ordered In₀.₅GaAl₀.₅O₃ [R3] (+1.5% uniaxial strain along [0001]) was studied in r2SCAN meta-GGA, where its calculated Eg (direct) equals 3.432 eV.
Within DFT (PBE), TaNbN2 [Imm2] is found to have a conduction-band effective mass of 0.46 m_0.
Within DFT (PBEsol), LiInHf2O6 [Pmm2] (remark: doubtful) is found to have a mh* (harmonic average over directions) of 3.617 m_0.
CoAuIn2 [Cmmm] was studied in DFT (PBE) (remark: doubtful: the average over energy may be far from the value at the Fermi level itself, and can even change the other way), where its electronic DOS in a window of about ±0.4 eV centered on the Fermi energy equals 0.671 states/eV per atom and its degree of spin polarisation around EF equals -41.26 %.
Within DFT (PBEsol), Ba₂FeSnO₆ [P4/mmm] (-2.25% uniaxial strain along [001]) is found to have a lattice constant a of 4.077 angstrom, a unit-cell edge length c of 7.797 angstrom, a crystal density of 6.984 g/cm³, a mean NN distance of 2.117 angstrom, a shortest center-to-vertex distance in the Sn coordination polyhedron of 2.039 angstrom and a largest Sn–ligand distance in the first coordination shell of 2.069 angstrom.
Within DFT (PBEsol), Fe2CO [R-3m] (no spin) (remark: doubtful: it includes the strain energy of another functional's geometry) is found to have an energy relative to the ferromagnetically initialized state of 273.8 meV per Fe atom.
In the lab, unstrained Se (P3221) shows a smallest direct gap of 1.95 eV (at an unstated temperature). Within HSE06 hybrid DFT, selenium [P3₁21] (-2% biaxial strain in the (0001) plane) is found to have a calculated Eg (direct) of 0.912 eV.
Within DFT (PBE), La₃AgSiS₇ [P6₃] (-1.5% biaxial strain in the (0001) plane, other dimensions held) (remark: doubtful) is found to have a mh* (harmonic average over directions) of 1.139 m_0.
IrNi₃GeSi₃ [Pm] was studied in DFT (PBEsol), where its ΔEf equals -0.54 eV atom⁻¹.
Within DFT (PBEsol), ordered Na₂S₀.₅Se₀.₅ [P4/mmm] (-1% biaxial strain in the (001) plane) is found to have an atomic volume of 23.9 Å³ per atom.
ZrSiC₂ [P3m1] was studied in PET-MAD-S 1.6 (machine-learned potential) (remark: without LO-TO splitting), where its maximum zone-center phonon frequency (no LO-TO splitting) equals 847 cm⁻¹.
In experiments on Ni (Fm-3m), the shear modulus is 79.3 GPa (polycrystal), the Young's modulus is 207 GPa, the C11 is 250 GPa (single crystal, 298 K, demagnetised), the C12 is 154.9 GPa (single crystal, 300 K), the C44 is 118.5 GPa (298 K) and the Poisson's ratio is 0.3 (fcc). Ni [Fm-3m] (started as fcc) was studied in ADP (force field), where its shear modulus (VRH average) equals 85.37 GPa, its Young's modulus E in the Hill approximation equals 221.3 GPa, its elastic stiffness coefficient c11 equals 242.1 GPa, its elastic stiffness coefficient c12 equals 150.7 GPa, its elastic stiffness coefficient c44 equals 129.5 GPa and its isotropic Poisson ratio (VRH) equals 0.296.
zincblende boron antimonide was studied in GW (G0W0@PBE), where its calculated Eg (direct) equals 3.134 eV.
Within DFT (PBEsol), ordered Si₀.₅Ge₀.₂₅Sn₀.₂₅ [Pmm2] is found to have a lattice constant a of 4.054 angstrom, a b lattice parameter of 4.076 angstrom, a unit-cell edge length c of 5.782 angstrom, a crystal density of 4.301 g/cm³, a mean NN distance of 2.448 angstrom and a shortest center-to-vertex distance in the Ge coordination polyhedron of 2.431 angstrom.
Within DFT-LDA, monoclinic zinc tungstate is found to have a calculated Eg (direct) of 2.809 eV.
Ca₂FeSbO₆ [P2₁/m] was studied in HSE03 (remark: not the ground state), where its net spin moment equals 0.50 μB per atom.
ordered W₀.₂₅Mo₀.₇₅SeTe [Imm2] (+1.5% biaxial strain in the (010) plane) was studied in rVV10, where its conduction-band effective mass equals 0.63 m_0.
BaZrGe2Si2 [Imm2] was studied in PET-OMAD-S (machine-learned potential), where its ΔEf equals -0.39 eV atom⁻¹.
Within DFT (PBE), KLaRu₂S₆ [P4/mmm] is found to have an atomic volume of 20.8 Å³ per atom.
Within r2SCAN meta-GGA, ordered Ge₁.₅Si₁.₅N₄ [Pm] is found to have a calculated band gap of 3.43 eV.
LaCrGe₃ [P6₃/mmc] (+3% biaxial strain in the (11-20) plane, other dimensions held) was studied in PET-OMat-S (machine-learned potential), where its elastic strain energy equals 19.27 meV/atom and its average in-plane normal stress (+ tensile, − compressive) equals 4.904 GPa.
Sb2TaMoO8 [I-4] was studied in AM05, where its calculated band gap equals 0.00 eV.
Al₃PAsSb [Cm] was studied in SevenNet-0 (machine-learned potential), where its bulk modulus B0 equals 70 GPa.
Within DFT (PBE), HfGeSi [P2] (at 8 GPa) is found to have an atomic volume of 16.2 Å³ per atom.